Simulation summary

TiPdCu2 in Pmmn by r2SCAN → bulk resistivity at room temperature 28.3 μΩ-cm
ZnSiO3 in C2/m by rigid-ion Morse (force field) (remark: doubtful: it relaxed to a cell whose proportions differ from the given one's by over 8%; without LO-TO splitting) → highest phonon wavenumber at q = 0 (without LO–TO splitting) 967 1/cm
Ge2MnSe4 in R-3m by r2SCAN+rVV10 → E_form -0.43 eV atom⁻¹
YNi2Si2 in I4/mmm by PET-OMAD-S (machine-learned potential) → elastic constant C44 83.81 GPa, Poisson's ratio from the Hill-averaged bulk and shear moduli 0.289, polycrystalline P-wave velocity 6.179 km s⁻¹, transverse acoustic velocity vT in polycrystalline form 3.367 km s⁻¹, Debye temperature ΘD from the average sound velocity 457.7 K
NaSnBr3 in Cmc21, +1.5% biaxial strain in the (010) plane, other dimensions held by rVV10 → calculated band gap Eg 2.19 eV
matlockite-type BaFCl in P4/nmm by r2SCAN+D4 → average volume per atom 23.2 Å³/atom; vs measured: volume = 23.56 Å³/atom (diffraction)
Sr6Pb2SO in Fm-3m by SOGGA11 → conduction-band effective mass 0.13 mₑ
Hf4PdPt3Ge4 in P-43m by r2SCAN → frequency of the lowest Γ-point optical mode (negative values denote imaginary frequencies) 97.33 1/cm
RbKCd2Cl4Br2 in I4/mmm by MS2 → orientationally averaged effective hole mass (harmonic average) 0.529 mₑ
ZrNb2WP4 in Pmm2, on the lattice of TaNb2WP4 by HISS → average DOS within approximately ±0.2 eV of the Fermi level 0.205 states/eV per atom
Cd3Mn3Se4Te2 in P3m1, on the lattice of Mg3Mn3Se4Te2 by HISS → calculated band gap Eg 1.17 eV
vacancy-ordered double perovskite Cs2SnBr6 by HSE06 → calculated band gap Eg 2.51 eV
In3Al2P2Sb3 in R3m by PET-MAD-S 1.6 (machine-learned potential) → bulk modulus B 54 GPa
In5Al2As4P3 in R3m, +2.25% shear strain between [1-100] and [0001] by HSE06 → calculated direct gap Eg,dir 1.055 eV, strain-induced change in total energy 1.272 meV/atom, shear stress τ 0.710 GPa
LaCu2InO4 in P-3m1 by OFR2 → average volume per atom 15.9 Å³/atom
Rb2PoCl6 in Fm-3m by HISS → calculated band gap Eg 4.39 eV
GeSiCSn in P3m1 by HSE06 → E_form 0.41 eV atom⁻¹
SrYAgTe3 in Cmcm by PBEsol (remark: without LO-TO splitting) → highest phonon wavenumber at q = 0 (without LO–TO splitting) 168 1/cm
Hg2SnPbAs4 in I-42m, on the lattice of Hg2SnGeAs4 by r2SCAN → average DOS within approximately ±0.2 eV of the Fermi level 0.102 states/eV per atom
zinc blende BeSe, +2.4% biaxial strain in the (111) plane, other dimensions held by SevenNet-l3i5 (machine-learned potential) (remark: without LO-TO splitting) → highest phonon wavenumber at q = 0 (without LO–TO splitting) 450 1/cm; vs measured: BeSe (F-43m): highest zone-centre phonon = 501 cm⁻¹ (film, Raman scattering)
B2 CoSi by AM05 (remark: doubtful: it includes the strain energy of another functional's geometry) → E_form -0.59 eV atom⁻¹; vs measured: CoSi (P213): formation enthalpy = -0.52 eV/atom (298 K)
Ca4HfGe3O12 in P-1 by GW (G₀W₀@HSE06) → calculated direct gap Eg,dir 6.087 eV
Tl2AsBi in I-42d by LDA (remark: without LO-TO splitting) → highest phonon wavenumber at q = 0 (without LO–TO splitting) 186 1/cm
YCuNiP2 in I-4m2, on the lattice of CaCuNiP2 by rMS-RPBEl → average DOS within approximately ±0.2 eV of the Fermi level 0.434 states/eV per atom